1. SiGe [P-3m1], (11-20) surface, 4.0 Å film, hydrogen-capped: HSE06 IP 5.96 eV
2. (11-20)-oriented trigonal Ga3P2As surface [P3m1], t_film = 7.7 Å: HSE06@PBE EA 3.88 eV
3. (11-20)-oriented trigonal BiSnCuAu surface [P3m1], t_film = 4.4 Å: r2SCAN electron work function 4.46 eV
4. (11-20)-oriented hexagonal WO3 surface [P6/mmm], t_film = 12.4 Å: HSE06 EA 6.15 eV [experiment: WO3 (P21/c): electron affinity = 6.4 eV]
5. Sc3InN4 [Pm-3m]: r2SCAN highest Γ-point phonon frequency of the simulation cell 545.6 cm⁻¹, E_mix (ref. ScN and InN, both Fm-3m) 47.09 meV/atom
6. Pt3SiGe [Cmcm]: PBE V/N 16.0 Å³/atom
7. (110)-oriented tetragonal Ru2NbTi surface [P4/mmm], t_film = 8.7 Å: PBE (remark: doubtful) density of states within about 0.2 eV of the Fermi energy 0.792 states/eV per atom
8. tetragonal ZnAg2O4 [I41/amd], neutral point defect Cu_i, supercell of 28 atoms: PBEsol (remark: doubtful: the moment doesn't fit the electron count, so bands are partly filled on this k-mesh) calculated highest occupied to lowest unoccupied eigenvalue gap 0.000 eV
9. trigonal ordered Ga0.5Al0.5As0.5Sb0.5 [P3m1], neutral point defect Ga_Al, 36-atom simulation cell, with respect to the elemental phases: PBEsol ΔE_f 0.21 eV
10. (11-20)-oriented trigonal PtPdSbI surface [P3m1], t_film = 6.3 Å: r²SCAN+SOC (remark: doubtful: it includes the strain energy of another functional's geometry) surface energy σ 0.37 J/m^2
11. rutile MgF2 [P42/mnm], under -2.4% of biaxial strain in the (001) plane: HSE06@PBE calculated largest energy gap near the Fermi level 9.503 eV, calculated highest occupied to lowest unoccupied eigenvalue gap 9.503 eV [experiment: unstrained MgF2 (P42/mnm): band gap = 12.4 eV (reflectance)]
12. cubic CoFeCrSi [F-43m], neutral point defect v_Co, 32-atom simulation cell, with respect to the elemental phases: MACE-MPA-0 (machine-learned potential) ΔE_f 1.53 eV